Calculated properties

Calculations on alpha-PbAlO(BO$_3$) with BLYP yield a formation energy of -2.44 eV atom⁻¹.

With r2SCANh, we obtain for CsCl-type HfCo a formation energy of -0.47 eV atom⁻¹. Measurements on it find a formation enthalpy of -85.6 kJ/mol (298 K, direct synthesis calorimetry).

Calculations on cubic Tl$_3$TaS$_4$ (space group I$\bar{4}$3m, #217) with BEEF-vdW yield a formation energy of -0.76 eV atom⁻¹.

With PBE0, we obtain for monoclinic Al$_2$Mo$_3$O$_{12}$ a formation energy of -2.32 eV atom⁻¹.

Calculations on rhombohedral Bi$_2$Te$_3$ with HSE06, corrected for spin-orbit coupling yield a formation energy of -0.17 eV atom⁻¹. Measurements on it find a formation enthalpy of -77.4 kJ/mol (298 K).

Calculations on γ-Ag2WO4 (space group Fd-3m) with optB86b-vdW yield a formation energy of -1.31 eV atom⁻¹. Experiment gives Ag2WO4 (phase not stated) a formation enthalpy of -221.2 kcal/mol (298 K).

Calculations on rutile CrO2 (space group P42/mnm) with revPBE yield a formation energy of -1.75 eV atom⁻¹. As measured, it has a formation enthalpy of -598 kJ/mol (298 K).

With r2SCAN, corrected for spin-orbit coupling, we obtain for cubic KTaO$_3$ a formation energy of -2.92 eV atom⁻¹. Experiment gives KTaO3 (Pm-3m) a formation enthalpy of -1408 kJ/mol (perovskite, powder, calorimetry).

Calculations on phenakite (Be$_2$SiO$_4$) with BEEF-vdW, with its ensemble's spread yield a formation energy of -2.78 eV atom⁻¹. As measured, it has a formation enthalpy of -2149.3 kJ/mol, or -3.1823 eV/atom (phenacite, 298 K).

With PET-OMat (a learned potential that was trained on PBE), at its own relaxed structure and not DFT's, we obtain for C15 GdPt$_2$ a formation energy of -1.11 eV atom⁻¹. Measurements on it find a formation enthalpy of -299.9 kJ/mol (powder, direct synthesis calorimetry).

Calculations on cubic La$_3$S$_4$ (space group I$\bar{4}$3d, #220) with r2SCAN yield a formation energy of -2.47 eV atom⁻¹. As measured, it has a formation enthalpy of -401 kcal/mol (298 K).

Calculations on monoclinic Ga$_2$O$_3$ with optB86b-vdW yield a formation energy of -1.99 eV atom⁻¹. As measured, it has a formation enthalpy of -1080 kJ/mol, or -2.24 eV/atom (298 K).